L12 Ni₃Sn (Pm3̄m, cubic) was studied in vdW-DF3-opt1, where its volume equals 12.5 Å³/atom. When it is measured, the volume is 13.03 Å³/atom (diffraction).
Within hybrid DFT (HSE06), Na₂CuGaF₆ (C2/m, monoclinic) (in the Ag₂CuGaF₆ lattice) is found to have a calculated band gap of 4.18 eV.